AsCdSb<sub>8</sub> (space group R3m, No. 160); r²SCAN+rVV10; density 6.73 g/cm³; energy above competing phases 74 meV/atom; cohesive energy 2.63 eV/atom; states at Fermi level 0.28 per eV per atom
cadmium silicon phosphide (CdSiP<sub>2</sub>) (space group Pca2<sub>1</sub>, No. 29); an optimally tuned hybrid with spin-orbit coupling; calculated band gap 2.30 eV [lab value: CdSiP2 (I-42d): band gap = 2.2 eV]
As<sub>5</sub>Ge<sub>5</sub>KP<sub>2</sub> (space group C2/m, No. 12); r2SCAN; electronic permittivity 10.70
mercury gallium selenide (HgGa<sub>2</sub>Se<sub>4</sub>) (space group I-42m, No. 121); r²SCAN+rVV10; density 6.16 g/cm³; cohesive energy 3.10 eV/atom [lab value: HgGa2Se4 (defect chalcopyrite, I-4): density = 6.18 g/cm³]
KLiO (space group P4/nmm, No. 129); r²SCAN+rVV10; density 2.71 g/cm³; energy above competing phases 8 meV/atom; cohesive energy 3.40 eV/atom
K<sub>2</sub>N<sub>4</sub>TiW (space group I-4, No. 82); HSE06; volume 17.4 Å³ per atom
AlB<sub>4</sub>Mg<sub>6</sub>Sc (space group P-6m2, No. 187); PBEsol; net moment 0.00 μB per atom
vanadyl arsenate (VO(AsO<sub>4</sub>)) (space group P4/n, No. 85); r²SCAN+rVV10 (remark: without LO-TO splitting); top optical phonon 1014 cm⁻¹
NbS<sub>4</sub>Se<sub>2</sub>Ta (space group P2<sub>1</sub>/m, No. 11); r²SCAN+rVV10; energy of formation -0.89 eV per atom
BaCd2Tl2 (space group I4/mmm); r2SCAN; density 8.38 g/cm³; energy above competing phases 14 meV/atom; cohesive energy 2.00 eV/atom; states at Fermi level 0.49 per eV per atom
K3Nb3O6(BO3)2 (space group P31m); r²SCAN+rVV10; lowest optical vibration 80 cm⁻¹; highest vibration at Γ, with the longitudinal shift 1416 cm⁻¹; total width of the hyperbolic ranges 509 cm⁻¹; lowest polar vibration 80 cm⁻¹
BiCd<sub>2</sub>O<sub>6</sub>V (space group Cmc2<sub>1</sub>, No. 36); r2SCAN; static permittivity 15.4
BaCoF<sub>6</sub>Tl (space group F-43m, No. 216); r²SCAN+U; energy of formation -2.83 eV per atom
ClO<sub>3</sub>TiY (space group C2/m, No. 12); r2SCAN; energy of formation -3.41 eV per atom
K3NaAu2P2 (space group Pm); r²SCAN+rVV10; density 4.78 g/cm³; energy above competing phases 20 meV/atom; cohesive energy 2.88 eV/atom
C<sub>3</sub>Ca<sub>2</sub>SSr (space group P2<sub>1</sub>, No. 4); a switching path; ideal switching field 20.7 MV/cm